As measured, unstrained HfO2 (P21/c) has a highest zone-centre phonon of 773 cm⁻¹ (Raman scattering). ferroelectric orthorhombic hafnium oxide (+2.4% axial strain in the [100] direction) was studied in PET-OMat-S (machine-learned potential) (remark: without LO-TO splitting), where its top zone-centre optical mode equals 719 1/cm.
tetragonal Pb3ZrTi2O9 (P4mm) was studied in SevenNet-0 (machine-learned potential), where its softest optical mode frequency at q = 0 (negative if unstable) equals 29.21 1/cm.
Within PBEsol, orthorhombic PtSi (Pnma) (-3.6% biaxial strain in the (001) plane) (remark: doubtful: the k-mesh, or the interpolation on it, may be too coarse) is found to have a DOS within ~0.2 eV of EF of 0.246 states/eV per atom.
Within r2SCAN, L12 NaPb3 is found to have a Poisson's ratio (Voigt–Reuss–Hill average) of 0.349, a longitudinal sound velocity vl (polycrystalline) of 2.433 km/s, a transverse sound velocity vt of the polycrystalline aggregate of 1.173 km/s and a θD from elastic constants of 127.5 K.